Computed values

compound; space group; case; method; remark; calculated VBM–CBM gap [eV]; measured
SrPbAl2O6; Fm-3m, #225; -; rSCAN; -; 0.00; -
RbKNaSb (110); F-43m, #216; 11.5 Å slab; HSE06; -; 0.80; -
VSnS4 (001); P21/c, #14; 12.4 Å slab; HSE12; -; 0.00; -
Au8Ag (110); I4/mmm, #139; 6.1 Å slab; HSE06; -; 0.00; -
Y5GeTe4; -; (001) film, about 9 Å thick, with Lu for the outermost Y; HSE06; -; 0.00; -
Mo2Co3RhCu2; C222, #21; -; r2SCAN-L; -; 0.00; -
IrAu8 (110); I4/mmm, #139; 6.1 Å slab; HSE06; -; 0.00; -
Ir2Ni8Zn; C2/m; -; HISS; -; 0.00; -
Sc5SiSe4 (100); I4/m, #87; 17.1 Å slab; HSEsol; -; 0.00; -
ordered Ta2W0.5Mo0.5; -; film, in (110) orientation,, ca. 9 Å thick, outermost tungsten exchanged for chromium; HSE06; -; 0.00; -
SrMnRhGe2 (100); I-4m2, #119; 8.2 Å slab; HSE06; -; 0.00; -
SnAu2F8; P-1, #2; freestanding sheet, 1-layer slab; HSE06+D3(BJ); -; 3.34; -
anti-rutile dititanium nitride (110); -; 13.9 Å slab; PBEsol; -; 0.00; -
LiBaBi; P4/nmm, #129; -; TPSSh; -; 0.66; -
Sr3Pd2As3 (001); Cmcm, #63; 7.9 Å slab; HSE06; -; 0.00; -
Ca2GaAl2; C2/m; (010) surface, 6.7 Å film; PBEsol; -; 0.00; -
Sc4As2SbSe; P2/m, #10; -; v2-sregTM; -; 0.00; -
PbAt2; P63mc, #186; freestanding sheet, 2-layer slab; HISS+SOC; -; 1.15; -
Rb5H3Cl2 (010); C2/m, #12; 4.3 Å slab; HSE06; doubtful: the cells may differ in a second way, such as a distortion that only some of them made, so their differences needn't come from the stated change; 3.69; -
VCrFeSi (110); F-43m, #216; 4.0 Å slab; r2SCAN+SOC; doubtful; 0.00; -
2H-tungsten(IV) sulfide; P63/mmc, #194; freestanding sheet, 3-layer slab; HSE06@PBE; -; 1.74; WS2 (monolayer, P63/mmc): band gap = 2.62 eV (monolayer, 77 K, scanning tunnelling spectroscopy)
Al3BP4; Cm, #8; -; DSH; -; 1.94; -
antiferroelectric sodium cyanide; -; -; SCAN0; -; 7.93; -
MoNiCu2; P4mm; (110) surface, 3.7 Å film; HSE12s; -; 0.00; -